Computed values

HSE06 gives Co₂GeZn₂ [P3̄m1, no. 164] a lowest optical phonon at the zone centre (negative if imaginary) of 118.2 cm⁻¹.
PBEsol predicts that HgMg₂Te₄Zn [P4̄m2, no. 115] has an elastic constant C13 of 34.50 GPa, an elastic constant C33 of 52.78 GPa, an elastic constant C44 of 18.38 GPa, a Poisson's ratio (Hill average) of 0.345, a longitudinal speed of sound in a polycrystal of 3.339 km/s and a transverse speed of sound in a polycrystal of 1.625 km/s.
B1WC gives S₂Se₄Zr₃ [R3, no. 146] (at 1 GPa) a calculated band gap of 1.18 eV.
PBEsol gives SnGe5 [Imm2] (+1.5% biaxial strain in the (010) plane) a lowest optical phonon at the zone centre (negative if imaginary) of 60.30 cm⁻¹.
AM05 predicts that BHfRu₃ [Pm3̄m, no. 221] has a volume of 13.4 Å³/atom.
DD-r²SCANH gives 10H-CSi [P3m1, no. 156] (+0.5% biaxial strain in the (10-10) plane) a calculated band gap of 3.19 eV. Measurements on unstrained CSi (4H, P63mc) find a band gap of 3.26 eV (below 5 K).
LDA gives 6H-CdI2 [P3m1] a calculated smallest direct gap of 2.215 eV. Experimentally, CdI2 (P63mc) has a smallest direct gap of 3.8 eV (at an unstated temperature, by optical reflectivity, on a single crystal).
LDA predicts that CdSSe₅Zn₅ [Cm, no. 8] has a volume of 22.1 Å³/atom.
r2SCAN predicts that In2BiSbSe4 [P2/m] (-0.8% biaxial strain in the (001) plane) has a lowest optical phonon at the zone centre (negative if imaginary) of -42.81 cm⁻¹.
r²SCAN-L predicts that Cl₄F₂LuY [C2, no. 5] has a volume of 19.9 Å³/atom.
r2SCAN gives O₂Si [Cc, no. 9] a volume of 15.1 Å³/atom. In experiments on it, the volume is 14.65 Å³/atom (diffraction).
MACE-MPA-0 (machine-learned potential) gives Cs2NaTa3O9 [P-3m1] a volume of 13.7 Å³/atom.
LDA predicts that Au₂Br₆GeSn [R3̄, no. 148] has a mean electron mass of 0.22 m_e.
HSE06 gives ordered Ba₀.₈Ca₀.₂S [R3̄m, no. 166] a calculated band gap of 3.05 eV.
HSE06 predicts that AlAs₃Ga₃P [Pmm2, no. 25] (+1.5% biaxial strain in the (001) plane) has a calculated band gap of 1.75 eV.
r2SCAN predicts that H₆Na₅Rb [P6̄2m, no. 189] has an energy of formation of -0.19 eV/atom.